First-principles data

Task: estimate the r2SCAN+rVV10 result for antiperovskite Ag3SI (space group Pm-3m).
Answer: formation energy -0.10 eV per atom

Q: What does r²SCAN give for LuB3O6 (space group Ibam)?
A: The theoretical least direct gap is 5.93 eV.

Task: estimate the r²SCAN result for Cs3LaF6 (space group Fm-3m).
Answer: magnetic moment 0.00 μB per atom

Task: estimate the r2SCAN+rVV10 result for Cs3BaMg2Bi3 (space group Pmmn).
Answer: magnetic moment 0.00 μB per atom

Task: estimate the r²SCAN result for VNiRu3Be3 (space group R-3m).
Answer: magnetic moment 0.00 μB per atom

Q: What does PBE give for Ba3MgBi2 (space group I4/mmm)?
A: The volume is 40.7 Å³ per atom.

Task: estimate the r2SCAN+rVV10 result for chabazite-type AlPO4.
Answer: magnetic moment 0.00 μB per atom

Task: estimate the r²SCAN result for CuP2O6 (space group C2).
Answer: volume 12.8 Å³ per atom
Experimentally, CuP2O6 (C2/c) has a volume of 11.86 Å³/atom (diffraction).

Task: estimate the r²SCAN result for BaCaFe2O5 (space group P4/mmm).
Answer: density 5.40 g/cm³ and cohesive energy 5.47 eV/atom

Q: What does r²SCAN give for RbK2YV2O8 (space group P-3m1)?
A: The formation energy is -2.81 eV per atom.

Task: estimate the r²SCAN result for CrRuOs (space group Ama2).
Answer: largest atomic moment 2.16 μB, magnetisation 0.00 T, size of the spin polarisation at Fermi level 0.0 % and lead of parallel spins over the best other order -73 meV per magnetic atom

Q: What does PBE give for half-Heusler MnNiAs?
A: The volume is 14.9 Å³ per atom.

Q: What does r²SCAN give for LiMgF3 (space group Pna21)?
A: The volume is 9.7 Å³ per atom.

Task: estimate the r²SCAN result for GdPd5In4 (space group P4/m).
Answer: theoretical band gap 0.00 eV

Q: What does r2SCAN+rVV10 give for Bi2MnFeO6 (space group Cm)?
A: The formation energy is -1.61 eV per atom.

Task: estimate the r2SCAN+rVV10 result for MgZn2As2 (space group P-3m1).
Answer: formation energy -0.43 eV per atom